Formula; Space group; Theory; Result; experiment
orthorhombic strontium zincate (SrZnO2); Pmc21; HSE06; "calculated Eg^dir 3.05 eV; calculated density 5.21 g/cc; ΔE vs. competing phases 48 meV atom⁻¹"; SrZnO2 (Pnma): band gap 3.95 eV (nanostructure, optical absorption edge)
rhombohedral MgZrN2; R-3m; HSE06; "calculated Eg^dir 3.21 eV; calculated electronic band gap Eg with SOC included 2.06 eV; calculated density 5.24 g/cc; ΔE vs. competing phases 10 meV atom⁻¹"; -
hexagonal tripotassium phosphide (K3P); P63/mmc; HSE06+D3; "calculated Eg^dir 1.10 eV; calculated density 1.91 g/cc; ΔE vs. competing phases -47 meV atom⁻¹"; -
CdCN2; R-3m; r²SCAN; calculated Eg^dir 2.78 eV; -
rhombohedral magnesium orthotellurate (Mg3TeO6); R-3; HSE06; "calculated Eg^dir 5.45 eV; calculated electronic band gap Eg with SOC included 5.22 eV; calculated density 4.48 g/cc; ΔE vs. competing phases -54 meV atom⁻¹"; density 4.45 g/cm³ (single crystal, X-ray density, X-ray diffraction)
orthorhombic Cu2FeGeS4; Pmn21; HSE06; calculated Eg^dir 2.08 eV; -
CaGa2O4; P21/m; HSE06; "calculated Eg^dir 5.18 eV; calculated electronic band gap Eg with SOC included 5.18 eV"; -
cubic BAs; F-43m; HSEsol; "calculated Eg^dir 4.11 eV; calculated density 5.32 g/cc; ΔE vs. competing phases -9 meV atom⁻¹"; smallest direct gap 4.12 eV (298 K, ellipsometry), density 5.22 g/cm³